Simulation summary

Within GW (G0W0 from PBE), HfZrS3Se [P3m1] (+3.6% biaxial strain in the (0001) plane) is found to have a calculated VBM–CBM gap of 1.53 eV.
1T-SnSe2 [P-3m1] was studied in HSE06@PBE, where its calculated VBM–CBM gap equals 0.89 eV. Experiment gives it a band gap of 1.21 eV (300 K, piezoreflectance).
Within LDA, Cu2CoSiS4 [I-42m] (at 5 GPa) is found to have a calculated VBM–CBM gap of 0.00 eV.
SrZrO3 [Cm] (on the lattice of CaZrO3) was studied in HSE06@PBE, where its calculated VBM–CBM gap equals 5.00 eV.
the manganese selenide MnSe [R-3m] (+2% biaxial strain in the (11-20) plane, other dimensions held) was studied in HSEsol, where its calculated VBM–CBM gap equals 2.08 eV. In the lab, unstrained MnSe (NaCl type, Fm-3m) shows a band gap of 2.5 eV.
Within SCAN, the zirconium titanium oxide ZrTi3O8 [Pm] (-1% uniaxial strain along [100]) is found to have a calculated VBM–CBM gap of 3.42 eV.
Na2ClBr [R-3m] (+2% biaxial strain in the (10-10) plane) was studied in GLLB-SC, where its calculated VBM–CBM gap equals 7.83 eV.
Within HSE06@PBE, a two-dimensional crystal of In2TaNbP4I4 is found to have a calculated VBM–CBM gap of 0.83 eV.
SiSn [C222] was studied in revTPSS, where its calculated VBM–CBM gap equals 0.00 eV.
Within revPBE, the hafnium zirconium niobium selenide HfZrNbSe6 [P3m1] is found to have a calculated VBM–CBM gap of 0.00 eV.
InAlN2 [P4/mmm] (on the lattice of GaAlN2) was studied in r2SCAN, where its calculated VBM–CBM gap equals 2.79 eV. Experimentally, Al0.5In0.5N (alloy, wurtzite, P63mc) has an optical gap of 2.56 eV (film, sputtered on sapphire, degenerate n-type 10^20-10^21 cm-3, Burstein-Moss shifted).
Within PBE, the yttrium indium gallium arsenide YInGaAs3 [C2/m] is found to have a calculated VBM–CBM gap of 0.00 eV.